[PBE+D3(BJ)] trigonal Al2As3P3Sb4 (P3m1), 3 GPa: volume per atom = 25.2 A^3/atom
[r2SCAN] PtBi2 (P31m), -4.5% biaxial strain in the (0001) plane: mean in-plane normal stress in the tension-positive convention = -5.402 GPa
[PBE] orthorhombic Si5Sn (Imm2) (remark: doubtful): electron effective mass m* = 0.27 m_e
[PET-OMAD-S (machine-learned potential)] Au6SnGe (Pmm2): VRH shear modulus G = 18.66 GPa, VRH-averaged elastic modulus E = 53.36 GPa, polycrystalline Poisson's ratio ν (Hill average) = 0.429, longitudinal sound velocity vl (polycrystalline) = 3.069 km s⁻¹, vt (polycrystal) = 1.079 km s⁻¹, θD^el = 139.9 K
[PET-OMAD-S (machine-learned potential)] trigonal AlAsBiP (P3m1): volume per atom = 27.4 A^3/atom
[LDA] tetragonal ordered Zn0.5Cd0.5Te (P-4m2), under biaxial strain of +1.2% in the (001) plane: strain-induced change in total energy = 1.325 meV atom⁻¹, mean in-plane normal stress in the tension-positive convention = 0.645 GPa
[HSE06] tetragonal titanium oxyfluoride (P4/mmm), 1.5 GPa: theoretical direct gap Eg,dir = 3.829 eV
[WC] TiTaIr4 (F-43m) (remark: doubtful: it includes the strain energy of another functional's geometry): ΔEf = -0.27 eV atom⁻¹
[LDA] orthorhombic LaTe6Y (Amm2), under biaxial strain of +1% in the (001) plane: strain-induced change in total energy = 3.025 meV atom⁻¹, mean in-plane normal stress in the tension-positive convention = 1.463 GPa
[PBE] tetragonal CHf3N3Ti (P4mm), under biaxial strain of -2% in the (110) plane: volume per atom = 11.1 A^3/atom
[MACE-MPA-0 (machine-learned potential)] rhombohedral ordered In0.6Al0.4P (R3m), under biaxial strain of +2.4% in the (0001) plane: volume per atom = 24.9 A^3/atom
[r2SCAN] tetragonal CaCl6Pb2 (I4/mmm): theoretical direct gap Eg,dir = 3.340 eV
[GW (G0W0 from PBE)] tetragonal ordered Sc0.5Al0.5N (P4/mmm), under biaxial strain of +1% in the (001) plane: theoretical band gap = 1.79 eV
[PET-OMAD-S (machine-learned potential)] cubic ordered AlAs0.5P0.5 (F-43m): lowest zone-center optical phonon frequency (negative if imaginary) = 71.48 cm⁻¹
[PBEsol] zinc-blende indium phosphide (F-43m), under biaxial strain of +2% in the (001) plane: volume per atom = 25.7 A^3/atom; vs expt.: unstrained InP (F-43m): volume 25.41 Å³/atom (diffraction)
[LDA] h-boron nitride (P6_3/mmc), uniaxial strain ∥ [1-100]: -1.5%: strain-induced change in total energy = 5.370 meV atom⁻¹, uniaxial stress σ (positive in tension) = -13.10 GPa